Simulation summary

formula	space group	case	method	remark	result	measured
gallium monoselenide	P6_3/mmc, hexagonal	initially NiAs-type	HSE06+D3(BJ)	doubtful: it includes the strain energy of another functional's geometry	energy relative to the P63/mmc structure 252.7 meV/atom	-
GeSi8C	R3m, rhombohedral	under 8 GPa pressure	GGA-PBEsol	-	calculated band gap 0.00 eV	-
Ti2HfNbC4	P4mm, tetragonal	-	GGA-PBEsol	-	volume 10.8 Å³ per atom	-
CaCoCu2	R3m	-	r²SCAN+rVV10	-	volume 18.0 Å³ per atom	-
CdHg4SeTe4	R3m, rhombohedral	-	Stillinger-Weber (force field)	-	bulk modulus 44 GPa	-
Cd5SeTe4	Imm2, orthorhombic	-	GGA-PBEsol	-	hole mass (harmonic mean over directions) 0.140 m_e; shear modulus (Hill average) 14.35 GPa; Young's modulus (Hill average) 38.75 GPa; Poisson's ratio (Hill average) 0.350; longitudinal speed of sound in a polycrystal 3.269 km/s	-
white tin (elemental tin)	-	+0.5% axial strain in the [100] direction	SevenNet-l3i5 (machine-learned potential)	-	volume 28.4 Å³ per atom	unstrained Sn (I41/amd): volume 27.06 Å³/atom (298 K, diffraction)
Cu2CdSiS2Te2	Fmm2, orthorhombic	-	GGA-PBEsol	-	elastic Debye temperature 250.1 K	-